Compound  Space group  System  measured  Functional  Remark  ε(0)
anatase (TiO$_2$)  -  +1% isotropic strain within the (001) plane  unstrained TiO2 (anatase, I41/amd): static permittivity 31 (298 K, at 1 MHz)  DFT-PBEsol  -  60.2
YGaAl2N4  Pm  on the lattice of InGaAl2N4  -  DFT-PBEsol  -  10.5
GeC5  P3m1  +2.4% biaxial strain in the (0001) plane  -  DFT-PBEsol  -  8.4
zincite (ZnO)  -  uniaxially strained by +1% along [0001]  unstrained ZnO (P63mc): static permittivity 8.75  DFT-PBE  doubtful  11.2
zincblende GaP  F$\bar{4}$3m  -  static permittivity 11.1 (cubic)  DFT (LDA)  -  12.5
PbMgSSe  R3m  -  -  DFT-PBE  -  14.1
t-HfO$_2$  -  at 8 gigapascals  HfO2 (phase not stated) at ambient pressure: static permittivity 25 (298 K)  DFT-PBEsol  doubtful  35.3
wurtzite CdTe  P6$_3$mc  -  CdTe (F-43m): static permittivity 10.31 (0 K, low-frequency capacitance)  DFT-PBEsol  doubtful  11.7
cubic GaN  -  at 4 gigapascals  GaN (zincblende, F-43m) at ambient pressure: static permittivity 9.3  DFT-PBE  -  10.6
B1 LiBr  -  -  static permittivity 13.33  DFT-PBE  -  17.5
MoSSe  P63mc  +1.5% biaxial strain in the (0001) plane  -  PBE+D3(BJ)  -  14.2
hexagonal ThRb2F6  P-62m, #189  -  -  DFT-PBEsol  -  8.6
orthorhombic ZrPN3  Amm2, #38  -  -  DFT-PBEsol  doubtful  17.8
Mg$_4$GeSiO$_8$  F$\bar{4}$3m  -  -  DFT-PBEsol  -  8.2
ferroelectric LiTaO$_3$  -  -  static permittivity 41  DFT-PBEsol  -  40.4
Cs2GeF6  Fm-3m  on the lattice of Cs2SiF6  -  DFT-PBEsol  -  5.4
wurtzite SiC  -  at 15 gigapascals  SiC (hexagonal, P63mc) at ambient pressure: static permittivity 9.66  DFT-PBEsol  -  10.3
2H-AgGaO2  P63/mmc  -  -  DFT-PBEsol  -  11.3
SnO  Pmn2$_1$  under +5.4% shear between [001] and [100]  unstrained SnO (tP4, P4/nmm): static permittivity 9.72  PBE+D3(BJ)  -  15.2
rutile GeO$_2$  P4$_2$/mnm  at 5 gigapascals  GeO2 (P42/mnm) at ambient pressure: static permittivity 14.5 (single crystal, in the basal plane, infrared reflectance)  r2SCAN+D3(BJ)-ATM  -  12.0
InScN$_2$  P3m1  constrained to the InAlN$_2$ lattice  -  DFT (LDA)  -  10.8
WS$_2$  P6$_3$/mmc  uniaxially strained by +1% along [11$\bar{2}$0]  -  PBE+D3(BJ)  -  11.7
Ca$_3$PCl$_3$  Pm$\bar{3}$m  -  -  DFT-PBEsol  -  10.4
HfZrO$_4$  Pc  -  Hf0.5Zr0.5O2 (alloy, Pca21): static permittivity 33.66 (at 100 kHz, 12 nm ALD ferroelectric film between TiN electrodes, annealed at 500 °C, from butterfly-shaped voltage sweep, capacitance-voltage)  DFT-PBEsol  -  23.5